Computed values

We ran CHGNet 0.3.0 (machine-learned potential) on L12 In₃Y and found that its lowest optical phonon frequency at Γ (imaginary shown as negative) is 19.53 1/cm.

We ran rev-vdW-DF2 on Ti₂W₂SeSTe₆ (Pm) (+0.75% (001) biaxial strain) and found that its average DOS within approximately ±0.4 eV of the Fermi level is 0.445 states/eV per atom, its energy difference ΔE with respect to the unstrained lattice is 0.927 meV per atom and its half-trace of the in-plane stress tensor (compression negative) is 0.898 GPa.

When Ni2GaAl2 (P3m1) is calculated with PBEsol, the a is 4.005 Å, the unit cell dimension c is 4.867 Å, the D_calc is 5.920 g/cm^3, the mean nearest-neighbour (NN) spacing is 2.419 Å, the shortest Al–X distance (X in the first shell) is 2.411 Å and the maximum distance from Al to its first-shell neighbors is 2.891 Å.

We ran EAM (force field) on Ag₄Au (R3̄m) and found that its lowest optical phonon frequency at Γ (imaginary shown as negative) is 35.97 1/cm.

We ran PBEsol on Ga₃InO₆ (Cm) (-1% (010) biaxial strain) and found that its average volume per atom is 11 Å³ per atom.

When orthorhombic TiBaO₃ (-1.2% (100) biaxial strain) is calculated with PBE, the maximum distance from Ti to its first-shell neighbors is 2.015 Å and the strain perpendicular to the (100) plane is 0.835 %.

When TiNbN₂ (P6̄) is calculated with SevenNet-l3i5 (machine-learned potential), the lowest optical phonon frequency at Γ (imaginary shown as negative) is 171.2 1/cm.

When Sn₂Ag₃Cu₃ (P4mm) (-4.5% (001) biaxial strain, out-of-plane dimension fixed) is calculated with r2SCAN, the average DOS within approximately ±0.2 eV of the Fermi level is 0.254 states/eV per atom, the energy difference ΔE with respect to the unstrained lattice is 50.33 meV per atom and the half-trace of the in-plane stress tensor (compression negative) is -11.99 GPa.

We ran PBEsol on Ni₆CoFe (R3̄m) and found that its average DOS within approximately ±0.2 eV of the Fermi level is 1.196 states/eV per atom, its electron spin polarization in an energy window around EF is -66.99 % and its largest atomic spin magnetic moment is 2.786 μ_B.

We ran CHGNet 0.3.0 (machine-learned potential) on B2 CoFe (Pm-3m) (-3% uniaxial strain along [110]) and found that its lowest optical phonon frequency at Γ (imaginary shown as negative) is 143.6 1/cm.

When LaHfNO2 (Pmma) (at 6 GPa) is calculated with r2SCAN, the conduction-band effective mass is 0.54 m0.

We ran r2SCAN on AlB2-type NbB₂ (P6/mmm) and found that its a is 3.101 Å, its unit cell dimension c is 3.323 Å, its D_calc is 6.871 g/cm^3, its mean nearest-neighbour (NN) spacing is 2.008 Å, its shortest B–X distance (X in the first shell) is 1.791 Å and its maximum distance from B to its first-shell neighbors is 1.791 Å. Measurements on it find a = 3.086 Å (hexagonal) and a density of 6.8 g/cm³ (hexagonal, 298 K).

We ran r2SCAN+D4 on Mg₂Cd₂S₃Te (Pmmm) (external pressure of 8 GPa) and found that its average volume per atom is 19 Å³ per atom.

When YScAl2N4 (C2) is calculated with PBEsol (remark: doubtful), the conduction-band effective mass is 0.33 m0.

When LiNaTe (P4/nmm) is calculated with LDA, the bulk modulus B is 28 GPa.

We ran r2SCAN+D3(BJ) on 2H-SnS₂ (+1% (0001) biaxial strain) and found that its energy difference ΔE with respect to the unstrained lattice is 2.158 meV per atom and its half-trace of the in-plane stress tensor (compression negative) is 1.570 GPa.

When CuI (P3m1) is calculated with TPSS, the calculated bandgap energy is 1.7 eV. As measured, CuI (F-43m) has a band gap of 3.1 eV (approximate value).

When 1T-TiSe₂ (+2% (0001) biaxial strain, out-of-plane dimension fixed) is calculated with r2SCAN+D3(BJ), the calculated bandgap energy is 0.0 eV. When unstrained TiSe2 (1T, normal (undistorted) phase, P-3m1) is measured, the band gap is 0.08 eV (single crystal, ARPES).

We ran PBE on Zn₃MgO₄ (Pmm2) (+1.5% (001) biaxial strain, out-of-plane dimension fixed) and found that its mean nearest-neighbour (NN) spacing is 2.014 Å, its shortest O–X distance (X in the first shell) is 2.001 Å and its maximum distance from O to its first-shell neighbors is 2.031 Å.

We ran LDA on CdY₂Se₄ (Fd3̄m) (external pressure of 0.5 GPa) and found that its average volume per atom is 27 Å³ per atom.

We ran PBEsol on HfGeO₄ (Cmmm) and found that its static k value is 20.

When hexagonal Li₃P (P6₃/mmc) (+1% (0001) biaxial strain) is calculated with GW (G₀W₀@PBEsol), the calculated bandgap energy is 1.5 eV.

When InN (F-43m) is calculated with LDA (remark: doubtful: it includes the strain energy of another functional's geometry), the energy relative to wurtzite is 10.52 meV per atom.

We ran PBEsol on NbTaN₂ (P6̄) (-3% (0001) biaxial strain) and found that its a is 5.028 Å, its unit cell dimension c is 5.881 Å, its D_calc is 11.68 g/cm^3, its mean nearest-neighbour (NN) spacing is 2.040 Å, its shortest N–X distance (X in the first shell) is 1.995 Å and its maximum distance from N to its first-shell neighbors is 2.133 Å.

We ran PBEsol on Ge₂N₂O (Imm2) and found that its hole effective mass mh* harmonically averaged over directions is 1.355 m0.

When Si₂CGe (I4̄2d) (+2% (001) biaxial strain, out-of-plane dimension fixed) is calculated with GLLB-SC, the hole effective mass mh* harmonically averaged over directions is 0.466 m0.

When TaNa₂O₃ (C2/m) is calculated with PET-OMat-S (machine-learned potential), the shear modulus (VRH average) is 55.76 GPa, the Young's modulus (Voigt–Reuss–Hill average) is 138.3 GPa, the ν_VRH is 0.240, the polycrystalline longitudinal sound velocity is 5.083 km s⁻¹, the isotropic aggregate VS is 2.972 km s⁻¹ and the elastic Debye temperature θD is 427.9 K.

We ran PET-MAD-S 1.6 (machine-learned potential) on Zn₂Mg₂Se₃Te (P3m1) (remark: without LO-TO splitting) and found that its maximum zone-center phonon frequency (no LO-TO splitting) is 330 1/cm.

We ran PBE on Ni (Fm-3m) and found that its average DOS within approximately ±0.2 eV of the Fermi level is 1.594 states/eV per atom, its mean Fermi speed is 2.928 10⁵ m/s, its electron spin polarization in an energy window around EF is -78.59 % and its largest atomic spin magnetic moment is 0.650 μ_B. When it is measured, the ordered moment is 0.62 μB (for Ni, neutron scattering).

When Al3AsSb2 (P3m1) is calculated with PBE, the hole effective mass mh* harmonically averaged over directions is 0.166 m0, the shear modulus (VRH average) is 31.24 GPa, the Young's modulus (Voigt–Reuss–Hill average) is 78.47 GPa, the elastic stiffness constant C11 is 99.41 GPa and the elastic stiffness constant C12 is 32.04 GPa.

When Ti₃Sr₂BaO₉ (P3̄m1) is calculated with rigid-ion Morse (force field) (remark: without LO-TO splitting), the maximum zone-center phonon frequency (no LO-TO splitting) is 788 1/cm.

When AgCuHgI4 (P222) (+0.8% biaxial strain in the (100) plane) is calculated with SevenNet-l3i5 (machine-learned potential) (remark: without LO-TO splitting), the maximum zone-center phonon frequency (no LO-TO splitting) is 134 1/cm.